SnHgCu2Te3S [#8] by GW (G0W0 from HSE06) → calculated band gap 0.52 eV
CuAu-ordered copper indium ditelluride [#115] by GW (G0W0 from r²SCAN) → calculated band gap 0.83 eV [measured: CuInTe2 (I-42d): band gap 0.95 eV]
MnRbCs2H6 [#139] by HSE06 → calculated band gap 0.80 eV
GeNbSe4 [P21] by r²SCAN+rVV10 → calculated band gap 0.78 eV
V2Ba2Te2O11 [#11], based on the r2SCAN crystal structure by G0W0 from PBE → calculated band gap 5.16 eV
La4Ba3O9 [#146] by GW (G0W0 from r²SCAN) → calculated band gap 4.68 eV
seligmannite CuPbAsS3, based on the r2SCAN crystal structure by G0W0 from r²SCAN → calculated band gap 1.78 eV [measured: band gap 1.33 eV (295 K)]
KCu4AsS4 [P21], on the r2SCAN structure by G0W0 from r²SCAN → calculated band gap 2.25 eV
VCr4CsSe8 [#2] by HSE06 → calculated band gap 1.03 eV
K3Na2BiF9 [P-3m1] by r2SCAN → calculated band gap 0.58 eV
UK2Rb3O6 [#12] by HSE06 → calculated band gap 1.02 eV
Cu2MgSiSe2S2 [Fmm2] by GW (G0W0 from r²SCAN) → calculated band gap 2.61 eV
AgAsSe2 [#166], based on the r2SCAN crystal structure by G0W0 from HSE06 → calculated band gap 0.41 eV [measured: AgAsSe2 (rocksalt (B1), Fm-3m): band gap 0.9 eV]
CeClF2 [#63] by HSE06 → calculated band gap 4.73 eV
pyrite-type platinum diphosphide by GW (G0W0 from r²SCAN) → calculated band gap 1.50 eV
BeCu2SiSe4 [#121] by GW (G0W0 from r²SCAN) → calculated band gap 1.89 eV